First-principles data

formula & symmetry & system & method & calculated band gap [eV] & experimental value \\
\hline
ordered Al₀.₂₅Ga₀.₇₅N & P4̄3m, #215 & - & HSE06@PBE & 3.65 & Al0.25Ga0.75N (alloy, P63mc): band gap = 3.95 eV (film, 106 nm, 300 K, spectroscopic ellipsometry) \\
Ge1 S1 Se5 Sn2 & Cm, #8 & isolated sheet, 3L & HSE06@PBE & 1.04 & - \\
Al1 B1 Ga1 P3 & Imm2, #44 & (010) facet, 3.6 Å slab & revPBE+D3(BJ) & 1.32 & - \\
S4 Sn1 Ti1 & Imma, #74 & (110) facet, 5.1 Å slab & DFT (PBE) & 0.88 & - \\
B4 Nb2 Sc1 V1 & Amm2, #38 & (010) facet, 5.0 Å slab & r2SCAN meta-GGA & 0.00 & - \\
trigonal LiNbO₃ & - & (112̄0) facet, 10.3 Å slab & r2SCAN meta-GGA & 3.59 & bulk LiNbO3 (R3c): optical gap = 3.8 eV (optical absorption) \\
Cu1 S2 Sb1 & Pnma, #62 & - & r2SCAN meta-GGA & 0.97 & band gap = 1.5 eV (direct, p-type) \\
Al1 Ga1 In1 N3 & Cm, #8 & (010) facet, 4.9 Å slab & DFT (PBEsol) & 0.83 & - \\